DFT results

hybrid DFT (HSE06) run on Ba2ZrTiO6 in Pmm2, no. 25, vanadium-on-Ti substitution, 1 in 4 (remark: doubtful) finished: calculated width of the largest electronic gap close to EF = 2.923 eV; vs experimental value: undoped Ba2ZrTiO6 (alloy, Pm-3m): band gap = 3.3 eV (diffuse reflectance)
DFT (PBEsol) run on RbLiO in P6_3/mmc, no. 194, Pb-on-Li substitution, 1 in 8 finished: substitutional energy = 3.0 eV
PBE+D3(BJ) run on rocksalt magnesia, (110) facet, 16.4 Å film finished: IP = 4.8 eV; vs experimental value: MgO (Fm-3m): ionisation energy = 6.7 eV (MIES)
DFT (PBEsol) run on ZrSiC2 in P3m1, no. 156, (11-20) facet, 4.9 Å film finished: surface energy = 1.8 J m⁻²
DFT (PBEsol) run on Li2AgAl in F-43m, no. 216, neutral antisite Al on the Li sublattice (next to 4 Al and 4 Li), 32-atom cell finished: density of electronic states g(E) within roughly 0.4 eV on either side of the Fermi level = 0.308 states/eV per atom
DFT (PBE) run on rutile titania, (110) facet, 6.4 Å film (remark: doubtful: it includes the strain energy of another functional's geometry) finished: surface energy = 0.2 J m⁻²; vs experimental value: TiO2 (rutile, P42/mnm): mean surface energy = 2.2 J/m² (calorimetry)
PET-OMAD-S+D3(BJ) (machine-learned potential) run on Ga2TeS, 2D slab finished: average in-plane Young's modulus of the sheet = 59.61 N/m
DFT (PBE) run on TaNbC2 in R-3m, no. 166, Mo-on-Nb substitution, 1 in 7 finished: a-axis lattice constant = 3.164 Å, unit-cell edge length c = 15.49 Å, average distance from the dopant site to its 6 nearest neighbors = 2.253 Å, relative change in volume per atom = -0.490 %
hybrid DFT (HSE06) run on Pb2SSe in P3m1, no. 156 finished: calculated minimum direct band gap = 0.427 eV; vs experimental value: PbS0.5Se0.5 (alloy, Fm-3m): band gap = 0.33 eV (300 K)
DFT (PBEsol) run on WRe3B8 in Cm, no. 8, neutral Re monovacancy (site 1 of 2), 24-atom cell finished: density of electronic states g(E) within roughly 0.4 eV on either side of the Fermi level = 0.299 states/eV per atom
DFT (PBEsol) run on NbWTeS3, 2D slab finished: E_form = -0.8 eV/atom
PET-OMat-S (machine-learned potential) run on GeSi6 in P1, no. 1, Sn-on-Ge substitution (site 1 of 2), 1 in 4 finished: substitutional energy = 0.5 eV
WC run on AlN in F-43m, (110) surface, 10.9 Å film finished: IP = 5.6 eV; vs experimental value: AlN (P63mc): ionisation energy = 9.5 eV (air-exposed epitaxial film, unchanged after sputter and anneal, synchrotron ARUPS)
RPBE run on L12 AuCu3 in Pm-3m, Hg substituting for Au, 1 in 8 finished: density of electronic states g(E) within roughly 0.4 eV on either side of the Fermi level = 0.304 states/eV per atom
DFT (LDA) run on half-Heusler NiMnSb in F-43m, (110) surface, 4.1 Å film (remark: doubtful: the average over energy may be far from the value at the Fermi level itself, and can even change the other way) finished: spin polarisation in the vicinity of the Fermi level = 70.24 %
DFT (PBE) run on HfO2 in P42/nmc, (100) surface, 5.3 Å film (remark: doubtful: it includes the strain energy of another functional's geometry) finished: surface energy = 1.7 J m⁻²